Tl2PdF4 (No. 123) by r2SCAN+rVV10 => average volume per atom 19.8 Å3/atom
CdVF4 (No. 65) by r2SCAN+U => average volume per atom 13.9 Å3/atom
hexagonal YSF by r2SCAN+D3 => average volume per atom 19.6 Å3/atom [measured: volume = 19.88 Å³/atom (diffraction)]
Ga5P6H3 (No. 1) by r²SCAN => average volume per atom 17.9 Å3/atom
Ba2LaN2 (No. 164) by vdW-DF-cx => average volume per atom 26.3 Å3/atom
CrO (No. 131) by PBE+U => average volume per atom 12.3 Å3/atom
MgTiS2 (No. 166) by r²SCAN => average volume per atom 17.0 Å3/atom
YZr5Pb2Se (Amm2), no spin by r²SCAN => average volume per atom 23.1 Å3/atom
Ruddlesden-Popper Sr3Fe2O7 by r²SCAN => average volume per atom 12.3 Å3/atom [measured: Sr3Fe2O7 (P4/mmm): volume = 12.60 Å³/atom (diffraction)]
KMg4N3 (No. 123) by r²SCAN => average volume per atom 15.4 Å3/atom
Sr2PbCu2O5 (No. 8) by r²SCAN => average volume per atom 14.2 Å3/atom
Ni3TeO6 (No. 2) by r2SCAN+U => average volume per atom 11.0 Å3/atom [measured: Ni3TeO6 (R3): volume = 10.34 Å³/atom (diffraction)]
IrBi2 (Pbcn) by r²SCAN => average volume per atom 25.8 Å3/atom
Cs6Na2Sn (No. 225) by PBE => average volume per atom 85.6 Å3/atom
LaRhSi3 (I4mm) by r²SCAN => average volume per atom 18.0 Å3/atom
Ta4AsTe5 (No. 12) by r2SCAN+rVV10 => average volume per atom 25.6 Å3/atom
Rb2Ag2SiTe4 (Ccce) by r2SCAN+rVV10 => average volume per atom 32.6 Å3/atom
CaSc2ThO6 (Pmn21) by r²SCAN => average volume per atom 12.8 Å3/atom
Ag2Cr3NbS8 (No. 5) by r²SCAN => average volume per atom 19.3 Å3/atom
CrCu2ZnGa2 (No. 123) by r²SCAN => average volume per atom 13.4 Å3/atom
Ta6Os3Cu (No. 123) by PBE => average volume per atom 16.4 Å3/atom
CsCrVF6 (No. 74) by r²SCAN => average volume per atom 15.8 Å3/atom
Li2PS3 (P-31m) by r²SCAN => average volume per atom 17.6 Å3/atom [measured: Li2PS3 (P321): volume = 17.53 Å³/atom (298 K, diffraction)]
K2Ni3Se4 (No. 70) by r2SCAN+rVV10 => average volume per atom 22.5 Å3/atom